First-principles data

With GGA-PBEsol, we obtain for Sn5Se6 (C2/m, no. 12) a shortest distance between two atoms of 2.840 Å.
Calculations on Ru2Rh9Pt (P4/mmm, no. 123) with r²SCAN yield a lattice constant a of 3.803 Å and a lattice constant c of 11.46 Å.
With vdW-DF2, we obtain for Rb2Co2NiS4 (Fmmm, no. 69) a largest spin moment on one atom of 0.896 μB.
Calculations on neutral Pb on the Se site (next to 4 Pb and 2 Sn) in Pb5Sn2Se7 (P-1, no. 2) (28-atom cell, μ_i = μ_i(pure element)) with vdW-DF3-opt1 (remark: doubtful: it includes the strain energy of another functional's geometry) yield a defect formation energy of 2.6 eV.
With MS1, we obtain for a Bi-for-Sb substitution in ordered AlAs0.2Sb0.8 (I-4, no. 82) (on 1 of 16 sublattice sites) a calculated widest gap near the Fermi level of 1.550 eV and a calculated gap between filled and empty levels of 1.550 eV.
Calculations on Mn2Pt5Zn (Pbam, no. 55) with MACE-MPA-0 (machine-learned potential) yield a shear modulus (Hill average) of 78.47 GPa, a Young's modulus (Hill average) of 210.0 GPa, a Poisson's ratio (Hill average) of 0.338, a longitudinal speed of sound in a polycrystal of 4.490 km/s, a transverse speed of sound in a polycrystal of 2.219 km/s and an elastic Debye temperature of 300.8 K.
With LDA, we obtain for HfSn3O8 (P2) a calculated widest gap near the Fermi level of 2.290 eV and a calculated gap between filled and empty levels of 2.290 eV.
With r²SCAN, we obtain for Sr2Pd3AsP2 (Immm) a lattice constant a of 4.238 Å, a lattice constant b of 4.289 Å and a lattice constant c of 34.79 Å.
Calculations on the Ti3V2N4(0 0 1) surface (C2/m, no. 12) (12.4 Å slab) with GGA-PBEsol yield a work function of 3.8 eV.
With vdW-DF2, we obtain for a Ge-for-As substitution (5-fold site) in ordered SrPd2P0.5As1.5 (P-4m2, no. 115) (on 1 of 12 sublattice sites) a density of states within about 0.4 eV of the Fermi level of 0.547 states/eV per atom.
Calculations on ordered Zr0.5Ti0.5SnS2Se2 (P-1, no. 2) with PET-OMAD-S (machine-learned potential) (remark: doubtful: it includes the strain energy of another functional's geometry) yield an energy of mixing from ZrSnS2Se2 and TiSnS2Se2 in the C2/m structure of 3.754 meV/atom.
Calculations on a neutral vacancy on the Cr sublattice in a sheet of LiCrBr4 (calculated in a cell of 36 atoms) with optPBE-vdW yield an ionization energy of 6.8 eV.
Calculations on Ni6SbTe2 (I4mm, no. 107) with PET-OMat-S (machine-learned potential) yield an energy of formation of -0.2 eV/atom.
Calculations on Cr2GaN (P63/mmc) with GGA-PBEsol yield a lattice constant a of 2.859 Å and a lattice constant c of 12.19 Å. In experiments on it, a = 2.875, c = 12.77 Å (211 MAX phase).
Calculations on a Pb-for-Li substitution (next to 6 Cl) in ordered LiCl0.75Br0.25 (Pm-3m, no. 221) (on 1 of 32 sublattice sites) with mTASK yield a reflectance at 589 nm of 5.548 %, a refractive index at 589 nm of 1.616, an extinction coefficient at 589 nm of 0.000, a refractive index at 193 nm of 1.772 and an extinction coefficient at 193 nm of 0.046.
Calculations on a neutral vacancy on the Al sublattice in LaPd5Al2 (I4/mmm, no. 139) (32-atom cell, μ_i = μ_i(pure element)) with HSE (remark: doubtful: it includes the strain energy of another functional's geometry) yield a defect formation energy of 2.6 eV.
With r²SCAN, we obtain for the ordered In0.2Ga0.2Al0.6Sb(0 1 0) surface (Imm2, no. 44) (4.4 Å slab) an ionization energy of 5.1 eV.
With GGA-PBEsol, we obtain for the (10-10) surface of Sc3O (R-3c) (6.4 Å film) a work function of 3.1 eV.
With r²SCAN, we obtain for ordered TiNiGe0.5Si0.5 (R3m, no. 160) a lattice constant a of 3.945 Å and a lattice constant c of 19.34 Å.
With HSE, we obtain for the (001) surface of BaMg2Au (Cmcm) (12.6 Å film) (remark: doubtful: it includes the strain energy of another functional's geometry) a surface energy of 0.7 J/m2.
Calculations on Mn substituting for Bi (site 2 of 2) in Ba8Bi5Te (I-4) (1 in 10) with PET-OMat-S (machine-learned potential) yield a substitution energy of 3.6 eV.
With HSE, we obtain for L10 CoPt (remark: doubtful: it relaxed to a cell whose proportions differ from the given one's by over 8%) a density of states within about 0.4 eV of the Fermi level of 0.298 states/eV per atom, a spin polarisation near the Fermi level of -35.99 % and a largest spin moment on one atom of 2.466 μB. When CoPt (P4/mmm) is measured, the ordered moment is 1.7 μB (for Co, on a powder).
Calculations on the (11-20) surface of W2TiSiC4 (P3m1) (6.4 Å film) with optPBE-vdW (remark: doubtful: the cells may differ in a second way, such as a distortion that only some of them made, so their differences needn't come from the stated change) yield a density of states within about 0.2 eV of the Fermi level of 0.307 states/eV per atom.
With GGA-PBEsol, we obtain for the MnCoCdSi(1 1 0) surface (P4mm, no. 99) (7.8 Å slab) a surface energy of 1.7 J/m2.
Calculations on a neutral Pb vacancy (site 2 of 2) in Pb2TiSnO6 (R3) (30-atom cell) with r²SCAN yield a mean outward shift of the defect site's first shell of neighbours of 0.127 Å and a largest shift of a host atom of 1.264 Å.
With r2SCAN+SOC, we obtain for a neutral vacancy on the Sc sublattice (13-fold site) in Sc3Ru2Au (P4/mmm, no. 123) (24-atom cell, μ_i = μ_i(pure element)) (remark: doubtful) a defect formation energy of 3.8 eV.
Calculations on a neutral vacancy on the vanadium sublattice (site 2 of 2) in ordered VTa0.5Nb0.5O4 (Cmm2, no. 35) (24-atom cell, μ_i = μ_i(pure element)) with GGA-PBEsol yield a defect formation energy of 3.5 eV.
With TM, we obtain for neutral Si on the Te site in Na2SiTeO6 (R3, no. 146) (40-atom cell, μ_i = μ_i(pure element)) (remark: doubtful: it includes the strain energy of another functional's geometry) a defect formation energy of -0.9 eV.
Calculations on a sheet of NbW4S5Se5 (Cm) (2 layers) with TM (remark: doubtful: the average over energy may be far from the value at the Fermi level itself, and can even change the other way) yield a density of states within about 0.2 eV of the Fermi level of 0.293 states/eV per atom.
With HSE, we obtain for the (010) surface of Pd3Au4Cu (C2/m) (4.0 Å film) a density of states within about 0.2 eV of the Fermi level of 0.425 states/eV per atom.
With r²SCAN, we obtain for the neutral Rh self-interstitial in Rh2Al3 (P-3m1, no. 164) (calculated in a cell of 30 atoms) a density of states within about 0.4 eV of the Fermi level of 0.369 states/eV per atom.
With LAK, we obtain for CdSn3Se4 (R-3m, no. 166) a calculated widest gap near the Fermi level of 0.268 eV and a calculated gap between filled and empty levels of 0.268 eV.